| Compound | Symmetry | Case | Method | Result | measured |
|---|---|---|---|---|---|
| Ag₄Zn₂Si₂SeSTe₆ | No. 1 | - | GGA-PBEsol | formation energy per atom -0.17 eV atom⁻¹ | - |
| HgCdSeTe | No. 25 | Pmm2 order with 67% unlike pairs | r²SCAN | total energy with respect to the P4̄m2-ordered phase 2.903 meV per atom | - |
| EuNiGa₆ | No. 123 | - | r²SCAN | elastic constant C33 147.3 GPa; elastic constant C44 39.11 GPa; highest spin moment of any atom 6.842 μ_B; Hill-averaged Poisson ratio 0.280; isotropic aggregate V_P 4.322 km s⁻¹; polycrystalline transverse sound velocity 2.389 km s⁻¹ | - |
| rock-salt SnSe | Fm-3m | started as Pmmn | r2SCAN+rVV10 | bulk modulus K 57 GPa | SnSe (Pnma): bulk modulus = 31 GPa (isothermal) |